Task: estimate the rigid-ion Morse (force field) result for Zn2SiO4-II (under 6 GPa pressure) (remark: doubtful: it relaxed to a cell whose proportions differ from the given one's by over 8%).
Answer: average volume per atom 10.9 Å³ per atom
As measured, Zn2SiO4 (R-3) at ambient pressure has a volume of 12.42 Å³/atom (diffraction).

Task: estimate the r2SCAN+SOC result for VReP2 [P-3m1].
Answer: average volume per atom 13.5 Å³ per atom

Task: estimate the SevenNet-l3i5 (machine-learned potential) result for Rb3O4F [I4/mmm].
Answer: elastic stiffness coefficient c44 7.98 GPa, VRH Poisson's ratio 0.266, speed of sound (longitudinal, polycrystalline) 3.231 km s⁻¹, isotropic aggregate VS 1.824 km s⁻¹ and Debye temperature (elastic) 216.3 K

Task: estimate the LDA result for Ni2CuZn4 [I4/mmm].
Answer: computed band gap 0.00 eV

Task: estimate the DD-RSH-CAM result for PS [C2/c] (under 4 GPa pressure).
Answer: computed Eg^dir 2.643 eV

Q: What does revTPSS give for Ti3MoCu2 [P-3m1]?
A: The electronic DOS in a window of about ±0.2 eV centered on the Fermi energy is 1.105 states/eV per atom.

Q: What does r²SCAN give for Co2C [Pnnm] ((001) in-plane biaxial strain of -2.25%, no out-of-plane cell relaxation)?
A: The computed band gap is 0.00 eV.

Q: What does HSE06 give for InGa2AlSb4 [I-4]?
A: The computed band gap is 0.96 eV.

Q: What does PBEsol give for SrMgAgSn2 [I-4m2]?
A: The average volume per atom is 25.7 Å³ per atom.

Q: What does PET-OMat-S (machine-learned potential) give for Rb2AsBr5 [I4mm]?
A: The K0 is 9 GPa.

Q: What does MACE-MPA-0 (machine-learned potential) give for RuAl2 [Fddd] (-0.75% strain applied along the [010] axis)?
A: The lowest Γ-point phonon frequency excluding acoustic modes (imaginary reported as negative) is 129.2 cm-1.

Q: What does PBEsol give for D022 NbPd3 (+1.8% [110]/[001] shear strain)?
A: The computed band gap is 0.00 eV.

Q: What does PBEsol give for Ag4Al3 [Immm] ((001)-plane biaxial strain: +2%)?
A: The lowest Γ-point phonon frequency excluding acoustic modes (imaginary reported as negative) is 49.94 cm-1.

Task: estimate the HSE06 result for BeZn4Se2Te3 [Cm].
Answer: computed Eg^dir 2.107 eV

Task: estimate the r²SCAN result for NaLa2TaO6 [P2_1/c] (+2% strain applied along the [100] axis).
Answer: maximum first-shell La–neighbour separation r_max 2.840 Å and mean lateral strain ε_lat -0.635 %

Task: estimate the r2SCAN+D3(BJ)-ATM result for Ba2O2Te [C2/m].
Answer: electron band mass 0.43 m_e